antiperovskite Li3SeH: theory against experiment

Lattice constant a: calculated: HSE06 3.918 Å | lab: 3.974 Å (cubic antiperovskite, 300 K, powder XRD)